Computed values

| Formula | Space group | Case | Method | Result | lab value |
|---|---|---|---|---|---|
| intermetallic Re6OsIr | No. 25 | - | r²SCAN | depth of absorption at 30.4 nm by TDDFT 29.7 nm; depth of absorption at 58.4 nm by TDDFT 3.8 nm; reflectance at 30.4 nm by TDDFT 0.51 %; reflectance at 58.4 nm by TDDFT 47.6 % | - |
| Co3RhSn3Ge3Te6 | R3 | - | r²SCAN | shear modulus 59 GPa; Young's modulus 143 GPa | - |
| sulvanite Cu3VS4 | - | temperature: 300, grain: 50, mass of: S, mass: 79.0 | Boltzmann equation in r2SCAN+rVV10, with S's mass set to 79 | mean lattice thermal conductivity in grains of 50 nm at 300 K by the Boltzmann equation in r2SCAN, with one element's mass changed 2.94 W/(m K) | - |
| magnesium vanadium oxide MgV2O4 | No. 88 | - | derived from Berry phases for the Born charges (r2SCAN+U) | largest principal Born charge of V 4.92 e | - |
| OsN3F2 | No. 2 | - | r2SCAN+rVV10 | net moment 0.00 μB/atom | - |
| thallium tantalum tungsten selenide TlTaWSe4 | No. 57 | temperature: 300 | Boltzmann equation in PET-MAD, on a structure that the potential relaxed and DFT didn't | share of the lattice thermal conductivity that is tunnelling between modes at 300 K by the Boltzmann equation in a learned potential 2.81 %; share of the heat-carrying phonons' scattering that is by four-phonon collisions at 300 K by the Boltzmann equation in a learned potential 10.6 %; free path beyond which half of the heat is carried at 300 K by the Boltzmann equation in a learned potential 20.8 nm; lattice thermal conductivity along a at 300 K by the Boltzmann equation in a learned potential 5.63 W/(m K); lattice thermal conductivity along b at 300 K by the Boltzmann equation in a learned potential 0.47 W/(m K); lattice thermal conductivity along c at 300 K by the Boltzmann equation in a learned potential 4.53 W/(m K) | - |
| TlCu3In6SiTe13 | No. 1 | (101) face | r²SCAN | surface energy 0.30 J/m2 | - |
| SiO2 | No. 155 | - | r²SCAN | energy of formation -3.02 eV/atom | SiO2 (α-quartz, P3121): formation enthalpy -3.15 eV/atom (298 K) |
| Ir2Al3 | I4/mmm | - | r²SCAN | volume 13.9 Å³/atom | - |
| intermetallic LiLaMg2 | No. 129 | (112) face | r²SCAN | surface energy 0.86 J/m2 | - |
| rhenium osmium germanide Re4Os4Ge13 | No. 15 | - | r²SCAN | bulk modulus 203 GPa | - |
| lutetium gallium oxide LuGaO3 | No. 185 | (21-30) face | r²SCAN | surface energy 1.17 J/m2 | - |
| orthorhombic FeS2 | - | - | r²SCAN | strongest infrared line 406 cm⁻¹; strength of the strongest infrared line 504 km/mol per formula unit; strength per volume of all the infrared lines 30.35 km/mol per Å³; share of the strongest infrared line in the strength of all 41 %; highest vibration at Γ, without the longitudinal shift 458 cm⁻¹ | highest zone-centre phonon 455 cm⁻¹ (Raman scattering) |
| Sr2MgTeO6 | R-3 | - | HSE06 | calculated least direct gap 4.64 eV | - |
| 2H-SnS2 | P-3m1 | - | r2SCAN+rVV10 | energy of formation -0.52 eV/atom | formation enthalpy -40 kcal/mol (berndtite) |
| LiLaY2 | R-3m | - | r²SCAN | largest atomic moment 0.13 μB; magnetisation 0.02 T; size of the spin polarisation at Fermi level 2 % | - |